DFT results

Crystal & Space group & Case & Method & Remark & Result & experiment \\
\hline
CdMgS$_6$Zn$_4$ & P3m1 & - & HSE06 & - & atomic volume 21.2 Å3/atom & - \\
CdCu$_2$SiTe$_4$ & Aem2 & - & HSE06 & - & calculated electronic band gap 0.00 eV & - \\
InLaO$_4$Rb$_2$ & P2/m & - & HSE06 & - & electron band mass 0.33 m₀ & - \\
TiPdSi & Pnma & - & HSEsol & - & Hill-averaged shear modulus G$_H$ 103.5 GPa; Hill-averaged Young's modulus 263.8 GPa; polycrystalline Poisson's ratio ν (Hill average) 0.274; polycrystalline longitudinal elastic wave velocity v$_l$ 6.854 km s⁻¹; transverse elastic wave velocity in the polycrystal 3.823 km s⁻¹; Debye characteristic temperature from elastic data 522.7 K & - \\
Co$_7$Ir$_2$Ru$_3$ & P3m1 & - & GGA-PBEsol & - & DOS within ~0.4 eV of E$_F$ 1.132 states/eV per atom; spin polarization near E$_F$ -10.52 %; largest on-site spin moment 1.766 μB & - \\
BaPt$_4$Sr$_3$Te$_4$ & C2/m & - & SG4 & doubtful: it includes the strain energy of another functional's geometry & enthalpy of formation -1.04 eV atom⁻¹ & - \\
CeOPPt & P4/nmm & - & SCAN+rVV10 & - & DOS within ~0.2 eV of E$_F$ 1.114 states/eV per atom & - \\
GaLuO$_3$ & Pm$\bar{3}$m & - & rSCAN & - & atomic volume 11.0 Å3/atom & - \\
CuMnPt$_{12}$Ta$_2$ & I4/mmm & biaxially strained by -0.5% in the (001) plane & GGA-PBEsol & - & calculated electronic band gap 0.00 eV & - \\
MgZnBiSbN4 & Pc & +2% biaxial strain in the (001) plane & DSH & - & calculated E$_g$^dir 2.379 eV; median optical transition energy E$_{med}$ 5.534 eV & - \\
Cl$_6$Mo & P$\bar{3}$1m & at p = 2 GPa & HSE06+D3 & doubtful & m$_h$* (harmonic average over directions) 0.758 m₀ & - \\
Au$_2$HfK$_2$Te$_4$ & C222 & - & PET-MAD-S 1.6 (machine-learned potential) & without LO-TO splitting & highest Γ-point phonon frequency 193 cm-1 & - \\
NbW7 & P4/mmm & at 12 GPa & r²SCAN & - & atomic volume 15.5 Å3/atom & - \\
Fe6CoPtNi4 & Amm2 & - & PET-OMat-S (machine-learned potential) & - & enthalpy of formation -0.06 eV atom⁻¹ & - \\
AgLuSi & P$\bar{6}$2m & - & revTPSS & - & DOS within ~0.2 eV of E$_F$ 0.150 states/eV per atom & - \\
CoMo$_2$Ru$_3$ & P$\bar{6}$m2 & - & r²SCAN & - & atomic volume 13.9 Å3/atom & - \\
Cs$_2$F$_5$Ir & P4/mmm & - & GGA-PBEsol & - & compression modulus 24 GPa & - \\
V3Co & Pm-3n & -1% biaxial strain in the (110) plane & HSE06 & - & calculated electronic band gap 0.00 eV & - \\
Cr$_8$Ta & I4/mmm & - & r²SCAN & - & theoretical density 9.163 g/cc; mean NN distance 2.416 angstrom; cell length a 8.655 angstrom; c-axis lattice parameter 2.888 angstrom; Ta-site bond length averaged over the 8 nearest neighbours 2.579 angstrom & - \\
In5P2As3 & I-4m2 & +1.6% biaxial strain in the (110) plane, other dimensions held & HSE06 & - & mean NN distance 2.629 angstrom; shortest P nearest-neighbour distance 2.600 angstrom; d$_{max}$ from P to its first coordination shell 2.601 angstrom & - \\
Ag$_8$Ni & I4/mmm & - & vdW-DF-cx & doubtful: it includes the strain energy of another functional's geometry & enthalpy of formation 0.09 eV atom⁻¹ & - \\
Cl$_2$Ti & Fmm2 & biaxially strained by -0.5% in the (010) plane & r2SCAN+rVV10 & - & total energy per atom referenced to zero strain 0.692 meV/atom; mean in-plane stress σ$_∥$ (positive = tensile) -0.904 GPa & - \\
CHfNbSn & P$\bar{3}$m1 & - & WC & - & DOS within ~0.2 eV of E$_F$ 0.357 states/eV per atom & - \\
AlCuGaNi & F$\bar{4}$3m & - & GGA-PBEsol & - & atomic volume 12.3 Å3/atom & - \\
InSiTe$_3$ & - & isolated sheet, in-plane strain: +1.5%, biaxial & TASK & - & m$_h$* (harmonic average over directions) 0.406 m₀ & - \\
Fe$_{12}$Mn$_3$Ni & Pm$\bar{3}$m & - & r²SCAN & - & atomic volume 12.3 Å3/atom & - \\
Al$_4$Pt$_3$Ru & P4/mmm & - & HSE06 & - & calculated electronic band gap 0.00 eV & - \\
FeCu & P4/mmm & - & HSE03 & - & net magnetization 1.51 μB per atom & FeCu (alloy, Fm-3m): saturation moment per atom 1.162 μB (0 K, saturation magnetization) \\
C$_{16}$H$_{11}$BrO & P1 & - & SevenNet-l3i5+D3(BJ) (machine-learned potential) & - & atomic volume 10.0 Å3/atom & - \\
Ta$_4$W & I4/m & - & GGA-PBEsol & - & atomic volume 17.2 Å3/atom & - \\
AsO$_6$SbSr & P$\bar{3}$1m & - & LDA (VWN) & doubtful: it includes the strain energy of another functional's geometry & total energy with respect to the P312-ordered phase 28.53 meV/atom & - \\
LaPd3B & Pm-3m & - & GGA-PBEsol & doubtful & DOS within ~0.2 eV of E$_F$ 0.861 states/eV per atom & - \\